When TlSbO<sub>2</sub> (Pbcm) is calculated with DFT-r2SCAN, the average volume per atom is 21.1 Å3/atom.
When AgScV2Te4 (P21/m) is calculated with DFT-r2SCAN, the average volume per atom is 25.6 Å3/atom.
When BaTe<sub>3</sub> (P-42<sub>1</sub>m) is calculated with r2SCANh, the average volume per atom is 36.2 Å3/atom.
When Sb<sub>2</sub>TeSe<sub>2</sub> (R-3m) is calculated with HSE06+D3, the average volume per atom is 26.9 Å3/atom. Experiment gives Sb2TeSe2 (R3m) a volume of 28.79 Å³/atom (diffraction).
We ran DFT-r2SCAN on Ba<sub>3</sub>SnS (Cmcm) and found that its average volume per atom is 41.3 Å3/atom.
We ran DFT-r2SCAN on CoNi2Ga2Ge (Cmmm) and found that its average volume per atom is 13.8 Å3/atom.
When RbCuTeS<sub>3</sub> (P2<sub>1</sub>/c) is calculated with r2SCAN+rVV10, the average volume per atom is 25.0 Å3/atom.
We ran r2SCAN+rVV10 on PtHfS<sub>4</sub> (P2/m) and found that its average volume per atom is 20.7 Å3/atom.
We ran DFT-r2SCAN on CuAg<sub>2</sub>Ge<sub>2</sub>Si<sub>3</sub>P<sub>6</sub> (I-42m) and found that its average volume per atom is 18.4 Å3/atom.
When FeTeO<sub>3</sub> (Pnma) is calculated with r2SCAN+U, the average volume per atom is 12.6 Å3/atom.
When Sr3In4Ga2As6 (C2/c) is calculated with DFT-r2SCAN, the average volume per atom is 27.1 Å3/atom.
We ran r2SCAN+rVV10 on Zn3BeSe4 (I-42m) and found that its average volume per atom is 20.9 Å3/atom.
When IrZn<sub>2</sub> (Cmmm) is calculated with r2SCAN+rVV10, the average volume per atom is 13.5 Å3/atom.
We ran DFT-r2SCAN on Ge5Si (Pbam) and found that its average volume per atom is 22.9 Å3/atom.
We ran r2SCAN+rVV10 on NaLiMnBi<sub>3</sub> (P4/nmm) and found that its average volume per atom is 26.4 Å3/atom.
We ran DFT-r2SCAN on CoAl<sub>5</sub>Te<sub>3</sub>O<sub>18</sub> (P4<sub>2</sub>nm) and found that its average volume per atom is 9.6 Å3/atom.
When InN (Pbca) is calculated with DFT-r2SCAN, the average volume per atom is 16.3 Å3/atom. As measured, InN (P63mc) has a volume of 15.39 Å³/atom (diffraction).
When SnSe (R-3m) is calculated with HSE06+D3, the average volume per atom is 26.8 Å3/atom. Experimentally, SnSe (Fm-3m) has a volume of 27.27 Å³/atom (diffraction).
We ran r2SCAN+U+rVV10 on NiGaAlO<sub>4</sub> (P4<sub>1</sub>22) and found that its average volume per atom is 9.6 Å3/atom.
When Na2WO3(TeO3) (P213) is calculated with DFT-HSE06, the average volume per atom is 15.1 Å3/atom.
We ran DFT-r2SCAN on LiMg<sub>2</sub>NTe (P4/mmm) and found that its average volume per atom is 15.9 Å3/atom.
We ran DFT-r2SCAN on Zr3Ta3C (Fd-3m) and found that its average volume per atom is 18.3 Å3/atom.
When SrSc2S4 (Pnma) is calculated with r2SCAN+rVV10, the average volume per atom is 21.5 Å3/atom. When it is measured, the volume is 21.44 Å³/atom (diffraction).
We ran r2SCAN+D4 on TiSe<sub>7</sub> (P2<sub>1</sub>/m) and found that its average volume per atom is 24.8 Å3/atom.